When orthorhombic Pd2InAl3 (space group Fmm2, orthorhombic) (-2% biaxial strain in the (100) plane) is calculated with MACE-MPA-0 (machine-learned potential), the E_strain is 8.932 meV/atom and the mean in-plane normal stress in the tension-positive convention is -4.244 GPa.

When monoclinic TaW3Mo2 (space group Cm, monoclinic) (-3% uniaxial strain along [010]) is calculated with r2SCAN, the D(E) averaged from about 0.2 eV below to about 0.2 eV above EF is 0.379 states/eV per atom, the E_strain is 16.06 meV/atom and the uniaxial tensile stress (negative in compression) is -10.28 GPa.

We ran PBE on monoclinic Ru2PtNi (space group P2/m, monoclinic) and found that its lowest q = 0 optical phonon frequency ν_opt (minus sign if imaginary) is 82.89 cm⁻¹.

When hexagonal In2GaAlO6 (space group P-6m2, hexagonal) (+2% biaxial strain in the (0001) plane) is calculated with PBE, the strain perpendicular to the (0001) plane is -1.820 %.

We ran LDA on CSi11 (space group C2) and found that its V/N is 17.6 Å3/atom.

When trigonal PbZnSSe (space group P3m1, trigonal) is calculated with rev-vdW-DF2 (remark: without LO-TO splitting), the maximum zone-center phonon frequency (no LO-TO splitting) is 249 cm⁻¹.

We ran SevenNet-0+D3(BJ) (machine-learned potential) on trigonal In2Ga3AlSb6 (space group P3m1, trigonal) and found that its G_VRH is 13.97 GPa, its polycrystalline Young's modulus (Hill) is 37.98 GPa, its elastic constant C11 is 62.27 GPa, its elastic constant C12 is 36.92 GPa, its elastic constant C13 is 33.54 GPa and its elastic constant C33 is 73.63 GPa.

When tetragonal KCoF3 (space group P4/mmm, tetragonal) is calculated with PBEsol, the highest spin moment of any atom is 2.633 Bohr magnetons. In experiments on it, the ordered moment is 3.33 μB (powder, for Co, neutron diffraction).

When rhombohedral Ga2SeTe2 (space group R-3m, rhombohedral) is calculated with LDA, the V/N is 23.3 Å3/atom.

We ran PBEsol on trigonal Ge2Si9C (space group P3m1, trigonal) (+1.6% biaxial strain in the (0001) plane, other dimensions held) and found that its mean nearest-neighbour (NN) spacing is 2.274 angstrom, its shortest Si nearest-neighbour distance is 1.926 angstrom and its longest Si–X distance (X = first-shell neighbor) is 2.440 angstrom.

We ran r²SCAN+D4+SOC on orthorhombic AgThCuS3 (space group Cmcm, orthorhombic) (on the lattice of KThCuS3) and found that its electron effective mass m* is 1.12 m_e.

We ran PBE on In3Al3P4As2 (space group Cm) and found that its electron effective mass m* is 0.09 m_e.

We ran HSEsol on pyrochlore La2Ti2O7 (space group Fd-3m) (+1% biaxial strain in the (110) plane) and found that its theoretical minimum direct energy gap is 4.305 eV. In the lab, unstrained La2Ti2O7 (P21) shows an optical gap of 4.0 eV.

We ran HSE06 on a sheet of AlInSeTe2 and found that its theoretical VBM–CBM gap is 0.00 eV.

When tetragonal TaSbO5 (space group I4mm, tetragonal) is calculated with optB86b-vdW, the electron effective mass m* is 0.94 m_e.

When orthorhombic HfZrCrN3 (space group Imm2, orthorhombic) (at 2 GPa) is calculated with PBEsol (remark: doubtful), the longest Cr–X distance (X = first-shell neighbor) is 1.766 angstrom and the dilatation ΔV/V is -0.730 %.

When hexagonal Li6PAs (space group P-6m2, hexagonal) (+4.5% biaxial strain in the (10-10) plane) is calculated with GW (G₀W₀@PBE), the theoretical VBM–CBM gap is 1.32 eV.

We ran PBE on orthorhombic Sn3GeO8 (space group Pmmm, orthorhombic) and found that its energy relative to the Immm ordering is 18.38 meV/atom.

We ran PBE+rVV10L on CoNi2Al3 (space group P4/mmm) and found that its V/N is 11.9 Å3/atom.

We ran PBE on orthorhombic perovskite BaTiO3 (on the lattice of PbTiO3) and found that its mean nearest-neighbour (NN) spacing is 2.060 angstrom and its avg. NN distance at the Ba site (5 neighbors) is 2.777 angstrom.

When monoclinic Sc4AlGaN6 (space group C2/m, monoclinic) is calculated with PBEsol, the electron effective mass m* is 0.34 m_e.

We ran LDA on CoSnSb2 (space group R3m) and found that its V/N is 26.6 Å3/atom.

We ran PBEsol on orthorhombic InAlAsBi (space group Pmm2, orthorhombic) (-2% biaxial strain in the (100) plane) and found that its longest As–X distance (X = first-shell neighbor) is 2.640 angstrom and its strain perpendicular to the (100) plane is 1.573 %.

When a two-dimensional structure of MoSeTe is calculated with r2SCAN (remark: doubtful), the valence band maximum below the vacuum level is 5.74 eV.